DFT results

Hf2N2IBr, sheet by DFT (LDA) (remark: doubtful) => EA 4.61 eV
MgCdSi2As2P2 in P-4, 2 + 2 superlattice by GLLB-SC => computed band gap 2.43 eV
Sn4TeSSe2 in P4/mmm, #123, superlattice with a 2 + 2 repeat by DFT-PBE => c 24.38 Å
Pd in Fm-3m by PET-OMAD-S (machine-learned potential) => mean atomic volume 14.5 Å^3/atom; vs experiment: volume 14.71 Å³/atom (diffraction)
Bi3N4, 2D sheet, 2L, θ = 180°, N atop Bi by PBE+D3(BJ) => electronic density of states near the Fermi level (within about 0.2 eV) 0.568 states/eV per atom, adhesion energy between the two layers 0.882 J m-2
wurtzite mercury(II) selenide by rSCAN => computed band gap 0.00 eV; vs experiment: HgSe (F-43m): band gap 0.0 eV (zero-gap material)
LaYSc2O6 in P-3m1, 1 + 1 superlattice by PW91 (remark: doubtful: it includes the strain energy of another functional's geometry) => ΔEf -3.63 eV atom⁻¹
La2Pt2SiGe in Pmm2, #25, superlattice with a 2 + 2 repeat by DFT-r2SCAN => electronic density of states near the Fermi level (within about 0.4 eV) 0.604 states/eV per atom
Ru4Zn2SnGe in P4/mmm, 1 + 1 superlattice by BLYP => ΔEf 0.10 eV atom⁻¹
GeSc2Se2Te2, 2D sheet by DFT-HSE06 => computed lowest direct band-gap energy E_dir 1.143 eV
MnCoPtNi in Pmmm by DFT (LDA) (remark: doubtful: it includes the strain energy of another functional's geometry) => ΔEf 0.01 eV atom⁻¹
In3GaTe2SeS in P3m1, #156, superlattice with a 1 + 1 repeat by r2SCAN+D3(BJ) => harmonic mean of the directional hole effective masses 0.293 m_0